We ran HSE06@PBE on PbZrO₃ (lead(II) zirconate) (P4mm) and found that its calculated E_g^dir is 3.683 eV.
We ran HSE03 on CSiO4 (Cmmm) and found that its calculated E_g^dir is 3.356 eV.
Experiment gives WSe2 (P63/mmc) a smallest direct gap of 1.71 eV (2H, 77 K, A exciton transition energy, exciton binding not added). We ran HSE06 on 2H-tungsten(IV) selenide and found that its calculated E_g^dir is 1.952 eV.
When Sb2 Se1 Te2 (alloy, R-3m) is measured, the band gap is 0.42 eV (98 K, FTIR). When Sb2 Se1 Te2 (R3m) is calculated with HSE06@PBE, the calculated E_g^dir is 0.328 eV.
Experiment gives unstrained CaF2 (Fm-3m) a smallest direct gap of 12.1 eV (far-UV reflectance). We ran LDA on fluorite calcium difluoride (+1% biaxial strain in the (111) plane) and found that its calculated E_g^dir is 7.580 eV.
When As2 Ba1 Cd1 Sr1 (P3m1) is calculated with HSE06+D3(BJ), the calculated E_g^dir is 0.322 eV.
When La1 O6 Sc2 Y1 (P3̄m1) (-1.5% biaxial strain in the (0001) plane) is calculated with PBE0, the calculated E_g^dir is 5.649 eV.
When Ge2 Hf1 O8 Sn1 (Cmm2) (+2.4% biaxial strain in the (010) plane, other dimensions held) is calculated with PBEsol, the calculated E_g^dir is 1.234 eV.
We ran HSE06 on wurtzite lanthanum mononitride (P6₃mc) and found that its calculated E_g^dir is 2.462 eV.
When CdSnBr6 (R3) is calculated with PBE0@PBE, the calculated E_g^dir is 3.679 eV.
When unstrained TiO2 (rutile, P42/mnm) is measured, the smallest direct gap is 3.2 eV. When rutile TiO2 (P42/mnm) (+2.4% uniaxial strain along [001]) is calculated with GW (G0W0 from PBE), the calculated E_g^dir is 2.955 eV.
We ran HSE06 on As1 Ga1 In3 P1 Sb2 (Pm) and found that its calculated E_g^dir is 0.459 eV.
Measurements on GeO2 (P42/mnm) find a band gap of 4.68 eV (rutile). We ran GW (G0W0 from PBE) on rutile germanium(IV) oxide (P4₂/mnm) and found that its calculated E_g^dir is 4.050 eV.
When Al2 As1 P1 (P4̄m2) (-2.4% biaxial strain in the (001) plane) is calculated with PBE+D3, the calculated E_g^dir is 1.586 eV.
When Cd2 Mg1 O4 Sn1 (Pmm2) (+1.6% biaxial strain in the (001) plane) is calculated with PBE0@PBE, the calculated E_g^dir is 3.251 eV.
When Mg2Br3I (P3m1) (-1.5% uniaxial strain along [11-20]) is calculated with GW (G0W0 from PBE), the calculated E_g^dir is 4.651 eV.
When In1 S2 Sb1 Te1 (Imm2) (on the lattice of SbGaS2Te) is calculated with r2SCAN+rVV10, the calculated E_g^dir is 0.171 eV.
When Ge1 O8 Si1 Sn2 (I4̄) is calculated with PBE+D3(BJ), the calculated E_g^dir is 1.692 eV.
We ran PBEsol on Ag₃VO₄ (silver orthovanadate) (P1̄) (+3% biaxial strain in the (001) plane) (remark: doubtful: it relaxed to a cell whose proportions differ from the given one's by over 8%) and found that its calculated E_g^dir is 1.185 eV.
Experiment gives Si3N4 (P31c) an optical gap of 5.6 eV (powder, diffuse reflectance edge). When alpha-trisilicon tetranitride is calculated with HSE06@PBE, the calculated E_g^dir is 6.197 eV.
We ran PBEsol on Cd1 O6 Si2 Zn1 (Cm) (+1.5% biaxial strain in the (010) plane) and found that its calculated E_g^dir is 1.154 eV.
When Ag2MgHgAs2S6 (P1) (+0.75% uniaxial strain along [100]) is calculated with HSE06+D3(BJ), the calculated E_g^dir is 2.541 eV.
We ran r2SCAN on Cd1 Cs2 O6 Se2 (R3̄m) (on the lattice of Rb2CdSe2O6) and found that its calculated E_g^dir is 4.795 eV.
We ran GFN1-xTB (tight binding) on zinc-blende SiGe (F4̄3m) (-2.25% biaxial strain in the (001) plane) and found that its calculated E_g^dir is 1.819 eV.
We ran HSE06@PBE on Cd1 Ge2 I6 (P3̄m1) (+0.75% shear strain between [11-20] and [1-100]) and found that its calculated E_g^dir is 2.748 eV.
When CuAu-ordered GaAlN2 (P-4m2) (-2% uniaxial strain along [001]) is calculated with HSE06, the calculated E_g^dir is 4.212 eV.
We ran r2SCAN on ScCu2InO4 (P-3m1) (+3% biaxial strain in the (0001) plane, other dimensions held) and found that its calculated E_g^dir is 1.295 eV.
When MgIn2HfO6 (P-3m1) is calculated with mBJ, the calculated E_g^dir is 2.984 eV.
When Ga1 N2 Sc1 (Pmmn) is calculated with HSE03, the calculated E_g^dir is 2.502 eV.
Measurements on Mg1 O2 Zn1 (alloy, P63mc) find a band gap of 4.5 eV (film). When Mg1 O2 Zn1 (R3̄m) (+3% uniaxial strain along [11-20]) is calculated with mBJ, the calculated E_g^dir is 3.984 eV.
In the lab, In0.5Ga0.5N (alloy, wurtzite, P63mc) shows a band gap of 1.75 eV (film, 295 K, optical absorption). We ran HSE03 on Ga1 In1 N2 (P3m1) and found that its calculated E_g^dir is 1.339 eV.
When Ca2NH (P-3m1) is calculated with PBEsol, the calculated E_g^dir is 1.796 eV.